BiSI (bismuth sulfoiodide) in No. 156 by r2SCAN+rVV10 -> volume 32.8 Å³/atom; vs experiment: BiSI (Pnma): volume = 29.62 Å³/atom (diffraction)
Y5N4 in No. 4 by DFT-r2SCAN -> volume 16.6 Å³/atom
NbVO5 in No. 12 by DFT-r2SCAN -> volume 11.7 Å³/atom
Cu5O4F in P1 by r2SCAN+rVV10 -> volume 10.8 Å³/atom
Mn3CoSb5 in No. 12 by r2SCAN+rVV10 -> volume 20.7 Å³/atom
Ni3SnO5 in No. 11 by r2SCAN+U+rVV10 -> volume 10.2 Å³/atom
Zr5B3 in No. 166 by DFT-r2SCAN -> volume 16.2 Å³/atom
TiMoSi2 in P4/nmm by DFT-r2SCAN -> volume 14.3 Å³/atom
SrY3HfN5 in P21/m by DFT-r2SCAN -> volume 14.5 Å³/atom
Bi2IrVTe6 in No. 139 by r2SCAN+rVV10 -> volume 27.3 Å³/atom
Y4RuTe in No. 62 by DFT-r2SCAN -> volume 26.7 Å³/atom
BaCaGe in No. 62 by DFT-r2SCAN -> volume 33.3 Å³/atom
Co2Ga3 in No. 139 by DFT-r2SCAN -> volume 13.8 Å³/atom
Ag3ScGeO5 in No. 12 by DFT-r2SCAN -> volume 13.1 Å³/atom
MgPdV2O6 in P1 by r2SCAN+U -> volume 11.7 Å³/atom
Rh2SbTe6 in No. 29, NSP calculation by r2SCAN+rVV10 -> volume 26.9 Å³/atom
LaPd2O4 in No. 88 by DFT-r2SCAN -> volume 13.0 Å³/atom
Cu2FeAlO5 in No. 2 by r2SCAN+U -> volume 10.2 Å³/atom
Zn4P2S in No. 96 by r2SCAN+rVV10 -> volume 18.6 Å³/atom
GdS2 (gadolinium disulfide) in No. 14 by DFT-r2SCAN -> volume 20.7 Å³/atom
BiVO4 (bismuth vanadate) in No. 9 by DFT-r2SCAN -> volume 12.9 Å³/atom; vs experiment: BiVO4 (Pbcn): volume = 13.44 Å³/atom (diffraction)
Ti2Au5As2 in No. 63 by r2SCAN+rVV10 -> volume 17.6 Å³/atom
BeAlZrBO6 in No. 2 by DFT-r2SCAN -> volume 8.5 Å³/atom
TaCo2Zn in No. 225 by DFT-r2SCAN -> volume 12.9 Å³/atom
Th8SbAs3O4N4 in P3m1 by r2SCAN+rVV10 -> volume 20.2 Å³/atom
BiIn2Se5 in No. 12, NSP calculation by r2SCAN+rVV10 -> volume 26.6 Å³/atom
Gd2PdAuSe5 in No. 14 by r2SCAN+rVV10 -> volume 21.8 Å³/atom
Ca7B2 in P63/m by DFT-r2SCAN -> volume 35.2 Å³/atom
Ca8La12Fe8AgC12Sb7 in Fm-3m by DFT-r2SCAN -> volume 21.7 Å³/atom
Co3S4 (tricobalt tetrasulfide) in No. 12 by r2SCAN+rVV10 -> volume 14.3 Å³/atom; vs experiment: Co3S4 (Fd-3m): volume = 14.84 Å³/atom (diffraction)
Au7Sn2C in No. 2 by DFT-r2SCAN -> volume 19.1 Å³/atom
Rb3LiMn2ScF11 in C2/m by r2SCAN+U -> volume 14.6 Å³/atom